Simulation summary

Nb5SbSe3 (space group Cm), (10-1) surface plane by the study of adsorption in HSE06+D4 (starting from r²SCAN+rVV10's structures) (remark: on one of two sides that nearly tie) → energy change on hydrogen adsorption using the HSE06 hybrid functional with Grimme's D4 dispersion -0.12 eV
Sc2Fe3Si5 (space group P4/mnc) by r2SCAN → volume per atom 13.3 Å³/atom
HfZrSe4 (space group Pmc2_1) by r²SCAN+rVV10 → shear modulus of elasticity 21 GPa, modulus of elasticity in tension 51 GPa
BaAu4 (space group P6_3/mmc) by r2SCAN → volumetric mass density 10.13 g/cm³, energy relative to competing phases 194 meV/atom, cohesive energy per atom 3.50 eV atom⁻¹, DOS at EF 0.35 per eV per atom
TaWCN (space group Pmm2) by r2SCAN → calculated bandgap energy 0.00 eV
CaIr2SiAs (space group P4/nmm) by r2SCAN → net magnetization 0.00 μB/atom
TlYTeSe (space group P6_3mc) by HSE06 → calculated bandgap energy 1.47 eV
La2BeB7 (space group Pmc2_1) by r2SCAN → shear modulus of elasticity 129 GPa, modulus of elasticity in tension 297 GPa
ZrVZn4 (space group P4/mmm), (110) surface plane by r2SCAN → surface energy 1.35 J/m^2
Mn2Ni3Al5 (space group C2/m) by r2SCAN → net magnetization 0.00 μB/atom; vs experiment: Ni0.6Mn0.4Al (alloy, Pm-3m): saturation moment per atom = 0.255 μB (4 K, vibrating sample magnetometry)
CuZnAl2GeAs3S2 (space group C222) by r2SCAN → volumetric mass density 4.34 g/cm³, cohesive energy per atom 3.66 eV atom⁻¹
Sr2MgCdSb2Te (space group R3m) by r²SCAN+rVV10 → compression modulus 41 GPa
WSi2P4 (space group P2_1/m) by r2SCAN → net magnetization 0.00 μB/atom
As2Te3 (space group C2) by r²SCAN+rVV10 → formation energy 0.04 eV atom⁻¹; vs experiment: As2Te3 (C2/m): formation enthalpy = -37.656 kJ/mol (298.15 K)
VWIn (space group P4/nmm) by r2SCAN → formation energy 0.09 eV atom⁻¹
Pt2ZrIn (space group P63/mmc), temperature: 1600 by PET-MAD, by classical dynamics at 300 K → linear CTE at 300 K (MD, universal potential) 11.4 ppm/K
Ba2C3 (space group C2/m) by r²SCAN+rVV10 → volumetric mass density 5.05 g/cm³, cohesive energy per atom 5.64 eV atom⁻¹
ZrPtGa2 (space group Cmcm) by r2SCAN → volumetric mass density 10.52 g/cm³, energy relative to competing phases 1 meV/atom, cohesive energy per atom 5.12 eV atom⁻¹, DOS at EF 0.33 per eV per atom
rock salt GeS (space group Fm-3m) by r²SCAN+D4 → volume per atom 19.4 Å³/atom; vs experiment: GeS (Pnma): volume = 20.48 Å³/atom (diffraction)
MnFe3NiAl3 (space group R-3m) by r2SCAN → compression modulus 125 GPa
BiRu3O9 (space group R-3) by HSE06 → calculated minimum direct energy gap 1.83 eV
Hf32CuC28S8 (space group P-3m1) by r2SCAN → formation energy -1.17 eV atom⁻¹
La7Cu6RhO21 (space group P-1) by r2SCAN → net magnetization 0.06 μB/atom
Al2Si2B2O5N2(PO4)(OH) (space group P1) by r2SCAN → volumetric mass density 2.56 g/cm³, energy relative to competing phases 29 meV/atom, cohesive energy per atom 6.15 eV atom⁻¹